Simulation summary

1. CaMgZn4As4 [P2/m, #10], shear strain of +1.5% between the [100] and [010] directions: rev-vdW-DF2 (remark: doubtful: the gap is so narrow that the bands may be crossed or inverted) computed band-gap energy 0.07 eV
2. Sb2SeTe2, nanosheet, +1.5% uniaxial strain along the shortest lattice vector, other dimensions fixed: r²SCAN computed band-gap energy 0.88 eV
3. InGa3O6 [R3, #146], (0001) in-plane biaxial strain of -1.5%: PBEsol computed band-gap energy 2.54 eV; vs experiment: In0.5Ga1.5O3 (alloy, monoclinic beta-Ga2O3 type (dominant), C2/m): band gap = 4.55 eV (film)
4. CdI2-type hafnium disulfide, +2% axial strain in the [1-100] direction: GW (G₀W₀@PBEsol) computed band-gap energy 1.70 eV; vs experiment: unstrained HfS2 (P-3m1): band gap = 1.96 eV
5. CaCdSi2O6 [C2/c]: PBE0 computed band-gap energy 6.12 eV
6. Ru2Co4NiPt [P2/m], +3% biaxial strain in the (010) plane, other dimensions held: PBE computed band-gap energy 0.00 eV
7. YAlO3 [R-3c], +1.5% uniaxial strain along [0001], other dimensions held: PBE computed band-gap energy 5.09 eV
8. FeAsO3 [R3m, #160]: revPBE (remark: not the ground state) computed band-gap energy 0.00 eV
9. NaLaSn2O6 [Fm-3m]: r²SCAN computed band-gap energy 1.96 eV
10. Ga5SbAs6 [Pmm2, #25]: PBE computed band-gap energy 0.00 eV
11. InMnBr3 [R3m, #160]: HSEsol (remark: not the ground state) computed band-gap energy 2.47 eV
12. cubic SrTiO3 [Pm-3m], -1.6% biaxial strain in the (001) plane: GW (G₀W₀@PBE) computed band-gap energy 3.39 eV; vs experiment: unstrained SrTiO3 (perovskite, Pm-3m): band gap = 3.27 eV
13. orthorhombic indium monosulfide [Pnnm, #58]: HSE06@PBE computed band-gap energy 1.52 eV; vs experiment: band gap = 2.07 eV (β, orthorhombic, indirect)
14. InGaAl2N4 [Cm, #8]: SCAN computed band-gap energy 1.97 eV
15. InAlN2 [I-42d, #122]: HSE06@PBE computed band-gap energy 2.36 eV; vs experiment: Al0.5In0.5N (alloy, wurtzite, P63mc): optical gap = 2.56 eV (film, sputtered on sapphire, degenerate n-type 10^20-10^21 cm-3, Burstein-Moss shifted)
16. K2CdF2Cl2 [P4/mmm, #123]: PBEsol+D3 computed band-gap energy 3.34 eV